First-principles data

ordered W0.5Mo0.5SSe, sheet, biaxial strain ε∥ = +1.6% | GGA-PBE | calculated band gap 1.4 eV
zinc-blende InP (F-43m) | revPBE | hole mass (harmonic mean over directions) 0.093 m_e [experiment: hole mass 0.64 m_e (weighted average)]
NbVLi2O6 (R-3) | MACE-MPA-0+D3(BJ) (machine-learned potential) | bulk modulus 146 GPa
NbHf2CN2 (Imm2) | PET-OMAD-S (machine-learned potential) | lowest optical phonon at the zone centre (negative if imaginary) 127.0 cm⁻¹
Zr2PbBaO6 (Pmm2) | DFT-LDA | volume 14 Å³/atom
Cd3MnAs2I2 (P3m1), +2% uniaxial strain along [1-100] | MACE-MPA-0 (machine-learned potential) | energy relative to the unstrained cell 0.784 meV/atom | uniaxial stress, positive in tension 0.584 GPa
ordered Mg2Ge0.5Si0.5O4 (I-4) | rigid-ion Morse (force field) | lowest optical phonon at the zone centre (negative if imaginary) 115.8 cm⁻¹
WNbSSe3 (P3m1), (0001) biaxial strain, ε = -0.5% | PBE+D3(BJ) | volume 20 Å³/atom
zinc-blende TaC | GGA-PBEsol | density 11.65 g/cm³ | mean distance to the nearest neighbour 2.075 Å | lattice constant a 4.791 Å | mean distance from the Ta site to its 4 nearest neighbours 2.075 Å [experiment: TaC (fcc, Fm-3m): density 14.48 g/cm³]
T1-phase NbNaO3 (Cmcm), (001) biaxial strain, ε = -4.5% | PET-MAD-S 1.6 (machine-learned potential) | volume 11 Å³/atom [experiment: unstrained NbNaO3 (Pbcm): volume 11.88 Å³/atom (diffraction)]
Nb3Pt2Al7 (Fmmm), on the lattice of Nb3Ni2Al7 | GGA-PBEsol | density of states within about 0.4 eV of the Fermi level 0.677 states/eV per atom
Ca2VNi3O8 (P2/c) | PBE+U | formation energy -2.1 eV/atom
GeZrO4 (Cmmm) | GGA-PBE | hole mass (harmonic mean over directions) 1.769 m_e | energy relative to the P-4m2 structure -150.0 meV/atom
Hf2K2O5 (Pnna), (001) biaxial strain, ε = -0.75% | GGA-PBEsol | longest distance from K to its first shell of neighbours 2.687 Å | strain normal to the (001) plane 0.802 %
InCuPI (I2_12_12_1), (100) biaxial strain, ε = +3% | DFT-LDA | calculated band gap 0.2 eV
ordered Ba0.5Ca0.5HfO3 (P4/mmm) | PBE0@PBE | calculated smallest direct gap 6.442 eV
ordered Hf0.25Zr0.5Ti0.25O2 (C222), +3% [010]/[100] shear strain | DFT-LDA | calculated smallest direct gap 2.980 eV
chalcopyrite AlAgSe2 (I-42d), (110) biaxial strain, ε = -1.5% | HSE06@PBE | calculated band gap 2.2 eV [experiment: unstrained AlAgSe2 (chalcopyrite, I-42d): band gap 2.55 eV]
VZrO4 (Pmc2_1), non-spin-polarized | GGA-PBEsol | lattice constant a 3.854 Å | lattice constant b 9.086 Å | lattice constant c 5.864 Å | density 3.334 g/cm³ | mean distance to the nearest neighbour 1.864 Å
WC (P6_3mc), (0001)-plane biaxial strain: +2%, cell clamped out of plane | r2SCAN meta-GGA | density of states within about 0.2 eV of the Fermi level 0.418 states/eV per atom | mean in-plane stress, positive in tension 9.269 GPa
HfFe2PbO6 (R32) | PET-OMat-S (machine-learned potential) (remark: not the ground state; without LO-TO splitting) | highest zone-center phonon 654 cm-1
Ag2Au2PdSb (P-4m2) | GGA-PBEsol | density of states within about 0.2 eV of the Fermi level 0.413 states/eV per atom
AlIn2N3 (Imm2) | GGA-PBEsol (remark: without LO-TO splitting) | highest zone-center phonon 671 cm-1
ordered NbS0.5SeTe0.5 (P3m1) | LAK | density of states within about 0.2 eV of the Fermi level 0.926 states/eV per atom
Ti2SiGeO8 (Immm), +0.5% biaxial strain in the (001) plane | GGA-PBEsol | calculated band gap 1.1 eV
ordered InAs0.5Sb0.5 (P-4m2) | r2SCAN meta-GGA | volume 32 Å³/atom
GaInBi2 (P3m1) | GGA-PBE | formation energy 0.0 eV/atom
Ga2NAs (P3m1), (10-10)-plane biaxial strain: +1%, cell clamped out of plane | PBE+D3 | density of states within about 0.2 eV of the Fermi level 0.151 states/eV per atom | mean Fermi velocity 3.879 10⁵ m/s | energy relative to the unstrained cell 2.341 meV/atom | mean in-plane stress, positive in tension 2.059 GPa
ordered Ge0.5Si0.5O2 (C2), [001] axis strained uniaxially by -1.5% | PBE+D3(BJ) | electron effective mass 0.65 m_e
Co2Si (Fm-3m) | GGA-PBE (remark: without LO-TO splitting) | highest zone-center phonon 414 cm-1
TaNbMoP3 (R3), -1.6% biaxial strain in the (10-10) plane | GGA-PBEsol | density of states within about 0.2 eV of the Fermi level 0.399 states/eV per atom | energy relative to the unstrained cell 10.06 meV/atom | mean in-plane stress, positive in tension -6.626 GPa
Ni3RhAl4 (Im-3m) | GGA-PBE | volume 13 Å³/atom